Calculated properties

## thorium nickel silicide (ThNiSi) [I4$_1$md, tetragonal], (1 1 0) facet, d$_{slab}$ = 10.0 Å
r2SCAN+rVV10 results
work function φ: 3.6 eV

## intermetallic MgVRuCo [F$\bar{4}$3m, cubic], neutral vacant ruthenium site (Va$_\text{Ru}$), 32-atom cell, μ$_i$ = μ$_i$(pure element)
HSE results
remark: doubtful: it includes the strain energy of another functional's geometry
defect formation enthalpy ΔH$_f$: 3.0 eV

## MgCdZn6O8 [P3m1], neutral Cd-on-Zn antisite (site 2 of 2), 32-atom cell, from the pure elements
SCAN+rVV10 results
remark: doubtful: it includes the strain energy of another functional's geometry
defect formation enthalpy ΔH$_f$: 1.3 eV

## CaCu5-type Fe$_5$Y, yttrium-site lutetium (Lu$_\text{Y}$), 1/6 substitution
GGA-PBEsol results
DOS near E$_F$ (about ±0.4 eV): 0.985 states/eV per atom
DOS spin polarization near E$_F$: 1.30 %
total spin magnetic moment of the cell: 53.54 μ_B
largest local magnetic moment (spin contribution): 2.017 μ_B

## Pb4SnSeTe4 [R-3m], (11-20) surface, 4.5 Å film
SOGGA results
ionization energy: 4.6 eV

## Cs2PbCl6 [P-3m1]
GGA-PBEsol results
effective mass of electrons: 0.60 mₑ

## tantalum molybdenum nitride (Ta$_2$MoN$_3$) [P$\bar{6}$m2, hexagonal], nitrogen-site carbon (C$_\text{N}$) (next to 6 Ta), 1/12 substitution
r²SCAN results
cell length a: 2.930 Å
length of lattice vector c: 8.556 Å
doped-site bond distance d$_{avg}$, averaged over the 6 nearest neighbours: 2.218 Å
ΔV/V (per-atom volumes): 0.345 %

## scandium telluride (Sc$_3$Te$_4$) [Cmmm, orthorhombic], tellurium-site chlorine (Cl$_\text{Te}$) (5-fold site), 1/16 substitution
GGA-PBEsol results
ΔE$_{sub}$: -0.3 eV

## intermetallic Sr$_3$Pt$_4$Ga$_7$ [P$\bar{1}$, triclinic], platinum-site zinc (Zn$_\text{Pt}$) (5-fold site), 1/8 substitution
HSE results
ΔE$_{sub}$: 1.9 eV

## GaO$_3$Si [P$\bar{3}$1m, trigonal]
MACE-MPA-0+D3(BJ) (machine-learned potential) results
C44: 32.37 GPa
VRH Poisson's ratio: 0.305
v$_L$ (polycrystal): 7.457 km s⁻¹
shear sound speed (polycrystalline): 3.951 km s⁻¹
Debye temperature from elastic constants: 581.0 K

## Sr2AlGeAs [P21/m], (010) surface, 12.8 Å film
optB88-vdW results
remark: doubtful: it includes the strain energy of another functional's geometry
surface energy σ: 0.9 J/m2

## manganese iron arsenide (MnFeAs) [F$\bar{4}$3m, cubic]
GGA-PBEsol results
total magnetic moment per atom: 0.7 μB per atom

## strontium silver chromium selenide (SrAgCrSe$_3$) [P2$_1$/m, monoclinic], silver-site lead (Pb$_\text{Ag}$), 1/4 substitution
B3LYP results
theoretical energy separation between the highest filled and lowest empty states: 1.046 eV
total spin magnetic moment of the cell: 13 μ_B
largest local magnetic moment (spin contribution): 3.600 μ_B

## tungsten titanium molybdenum sulfide (W$_2$TiMoS$_8$) [Pmm2, orthorhombic], sulfur-site arsenic (As$_\text{S}$) (next to 2 Mo and 1 W), 1/32 substitution
rVV10 results
ΔE$_{sub}$: 2.0 eV

## KGdTe2 [R-3m], (11-20) surface, 8.9 Å film
GGA-PBEsol results
ionization energy: 4.5 eV

## magnesium manganese sulfide (Mg$_5$MnS$_6$) [C2/m, monoclinic]
GGA-PBEsol results
bulk modulus B$_0$: 80 GPa

## barium gold antimonide (Ba$_2$AuSb), (110) slab, thickness: approx. 12 Å, indexing: ordered cell, substitution: Bi for outermost Sb
GGA-PBEsol results
ionization energy: 3.1 eV

## tantalum tin selenide (TaSnSe$_2$) [P6$_3$/mmc, hexagonal]
PET-OMat-S (machine-learned potential) results
volume per atom: 24 Å3/atom

## ordered MoS$_{0.5}$Te$_{1.5}$ [Pmn2$_1$, orthorhombic]
r2SCAN+rVV10+SOC results
volume per atom: 24 Å3/atom

## intermetallic Ir$_3$Co$_2$ [R$\bar{3}$m, rhombohedral]
GGA-PBEsol results
bulk modulus B$_0$: 316 GPa

## indium gallium aluminum antimonide (InGaAlSb$_3$) [P3m1, trigonal], indium-site germanium (Ge$_\text{In}$) (site 1 of 2), 1/6 substitution
r²SCAN results
cell length a: 4.451 Å
length of lattice vector c: 21.70 Å
doped-site bond distance d$_{avg}$, averaged over the 4 nearest neighbours: 2.699 Å
ΔV/V (per-atom volumes): -0.237 %

## MgCu2SiS4 [Pmn21], Mn substituting for Cu, 1 in 8
r²SCAN results
theoretical widest gap in the density of states around E$_F$: 1.560 eV
theoretical energy separation between the highest filled and lowest empty states: 0.313 eV
measured: undoped MgCu2SiS4 (Pmn21): band gap = 3.2 eV (powder, UV/Vis/NIR diffuse reflectance)

## CdCo$_2$Li$_4$MgN$_4$ [Pm, monoclinic]
LDA results
remark: not the ground state
DOS near E$_F$ (about ±0.4 eV): 0.501 states/eV per atom
DOS spin polarization near E$_F$: -11.48 %
largest local magnetic moment (spin contribution): 1.476 μ_B

## inverse Heusler Mn2CoGe [F-43m], In substituting for Ge, 1 in 8
GGA-PBEsol results
remark: doubtful
ΔE$_{sub}$: 1.5 eV

## ZrVSe4 [P2/m], sheet, 1 layer
TM results
DOS near E$_F$ (about ±0.2 eV): 0.355 states/eV per atom
DOS spin polarization near E$_F$: 72.83 %
largest local magnetic moment (spin contribution): 1.298 μ_B

## ordered W$_{0.2}$Mo$_{0.8}$Se$_2$ [Cm, monoclinic]
HSE06+D3(BJ) results
remark: doubtful
effective mass of electrons: 0.57 mₑ

## Mn3Ga [P63/mmc], (10-10) surface, 8.8 Å film
r²SCAN results
remark: not the ground state
DOS near E$_F$ (about ±0.2 eV): 0.785 states/eV per atom
DOS spin polarization near E$_F$: -32.80 %
largest local magnetic moment (spin contribution): 3.435 μ_B

## MgRh2Si [Fm-3m], (110) surface, 6.3 Å film
GGA-PBEsol results
theoretical bandgap energy: 0.0 eV

## ScAlO3, (010) film, about 8 Å thick (on the ordered crystal's own axes), with Y for the outermost Sc
LDA results
theoretical bandgap energy: 3.6 eV

## potassium scandium titanium oxide (KScTi$_2$O$_6$) [C2/c, monoclinic], (0 0 1) facet, d$_{slab}$ = 8.8 Å
MACE-MPA-0 (machine-learned potential) results
surface energy σ: 0.7 J/m2

## ordered ZnS$_{0.8}$Te$_{0.2}$ [I$\bar{4}$, tetragonal], (1 0 0) facet, d$_{slab}$ = 13.0 Å
GGA-PBEsol results
ionization energy: 5.7 eV

## intermetallic Ti$_2$PdCu$_2$ [P4/nmm, tetragonal], neutral vacant titanium site (Va$_\text{Ti}$) (10-fold site), 40 atoms per supercell
GAM results
DOS near E$_F$ (about ±0.4 eV): 0.691 states/eV per atom